First-principles data

CaFe4Sb12 (space group Im-3)
functional: HSE06
remark: in its own antiferromagnetic order
magnetization M: 0.0 μB per atom

K2FeGe3Se8 (space group P21)
functional: rev-vdW-DF2
remark: in its own antiferromagnetic order
magnetization M: 0.0 μB per atom

Heusler SnVFe₂
functional: rVV10
remark: in its own antiferromagnetic order
magnetization M: 0.0 μB per atom

cubic double perovskite TaYbBa₂O₆
functional: HSEsol
magnetization M: 0.1 μB per atom

L12 Fe3Pt (space group Pm-3m)
functional: r²SCANh
magnetization M: 2.4 μB per atom
observed: saturation moment per atom 2.15 μB

Y-123 (Cu₃YBa₂O₇)
functional: BLYP
magnetization M: 0.0 μB per atom

A15 V3Si (space group Pm-3n)
functional: HSEsol
magnetization M: 0.2 μB per atom

PdGd (space group Cmcm, #63)
functional: RPBE
remark: in its own antiferromagnetic order
magnetization M: 0.0 μB per atom

FeO (space group Fm3̄m, #225)
functional: vdW-DF2
remark: in its own antiferromagnetic order
magnetization M: 0.0 μB per atom

CaCu5-type LaNi5 (space group P6/mmm)
functional: RPBE
magnetization M: 0.3 μB per atom

tetragonal Mo₂N
functional: BEEF-vdW
magnetization M: 0.0 μB per atom

hexagonal Pd₂Si
functional: PBE+D3
magnetization M: 0.0 μB per atom

cubic pyrochlore Re₂Cd₂O₇
functional: r²SCAN+D3
remark: in its own antiferromagnetic order
magnetization M: 0.0 μB per atom

FePS₃ (space group C2/m, #12)
functional: PBEsol
magnetization M: 0.0 μB per atom

beta-FeB (space group Pnma, #62)
functional: RPBE
magnetization M: 0.6 μB per atom
observed: saturation moment per atom 0.56 μB (FeB type, bulk magnetic measurements)

MnBiO₃ (space group C2/c, #15)
functional: r²SCANh
magnetization M: 0.8 μB per atom
observed: saturation moment per atom 0.72 μB (monoclinic perovskite)

spinel Cr₂CdO₄ (space group Fd3̄m, #227)
functional: vdW-DF-cx
remark: in its own antiferromagnetic order
magnetization M: 0.0 μB per atom

tetragonal FeTe
functional: rev-vdW-DF2
magnetization M: 1.0 μB per atom

CuCdSe₂O₆ (space group P2₁/c, #14)
functional: r²SCAN+rVV10
remark: in its own antiferromagnetic order
magnetization M: 0.0 μB per atom

Heusler MnRh₂Ge (space group Fm3̄m, #225)
functional: rVV10
remark: in its own antiferromagnetic order
magnetization M: 0.0 μB per atom
observed: saturation moment per atom 1.155 μB (saturation magnetisation)

RuO₂ (space group Pa3̄, #205)
functional: vdW-DF2
magnetization M: 0.0 μB per atom

rock salt NbC
functional: OFR2
magnetization M: 0.0 μB per atom

Cr2AlC MAX phase (space group P63/mmc)
functional: BEEF-vdW
remark: in its own antiferromagnetic order
magnetization M: 0.0 μB per atom

Cs (space group Im3̄m, #229)
functional: r²SCAN+rVV10
magnetization M: 0.0 μB per atom

YMnO3 (space group P63cm)
functional: HSE06
magnetization M: 0.3 μB per atom
observed: YMnO3 (hexagonal, P63cm): saturation moment per atom 0.04 μB (in a saturating field, average per Mn over oxygen-deficient strained film on Al2O3 with coexisting ferromagnetic and antiferromagnetic regions, SQUID magnetometry)

CoBr₂ (space group P3̄m1, #164)
functional: rVV10
remark: in its own antiferromagnetic order
magnetization M: 0.0 μB per atom

pyrite-type MnTe₂
functional: PBE
remark: in its own antiferromagnetic order
magnetization M: 0.0 μB per atom

Mn3B4 (space group Immm)
functional: optB88-vdW
magnetization M: 0.3 μB per atom

EuAuSb (space group P63/mmc)
functional: RPBE
magnetization M: 2.3 μB per atom
observed: saturation moment per atom 2.273 μB (single crystal, in a saturating field, in the basal plane, Isothermal magnetization at 2 K)

BaMn2As2 (space group I4/mmm)
functional: optB88-vdW
remark: in its own antiferromagnetic order
magnetization M: 0.0 μB per atom

IrO₂ (space group P4₂/mnm, #136)
functional: HSE06
magnetization M: 0.0 μB per atom

Al₃Ni₂Ce (space group P6/mmm, #191)
functional: r²SCAN+rVV10
remark: in its own antiferromagnetic order
magnetization M: 0.0 μB per atom